Simulation summary

HfAl3 in P4/mmm by r2SCAN -> net magnetic moment 0.00 μB per atom
Na3CaFe2(PO4)3 in C2/c by r2SCAN+U, with HSE06's ε∞ -> highest vibration at Γ, with the longitudinal shift 1190 cm⁻¹, polar coupling factor 1/ε∞ − 1/ε0 0.277
Mn2PtO6 in Pnnm by r2SCAN+U -> formation energy -1.46 eV per atom
NaLiV2Mo2O12 in Cm, #8 by r2SCAN+rVV10 -> theoretical band gap 2.98 eV
AgCuHgZnBr6 in P2 by r2SCAN+rVV10 -> shear modulus 4 GPa, Young's modulus 12 GPa
RhSi4O8N2Br in P21/m, (001) surface by r2SCAN+rVV10 -> surface energy 0.09 J/m²
YAgO2 in P6_3/mmc, #194 by r2SCAN -> net magnetic moment 0.00 μB per atom
wurtzite zinc oxide by r2SCAN -> volume 11.8 Å³ per atom [lab value: volume = 11.80 Å³/atom (diffraction)]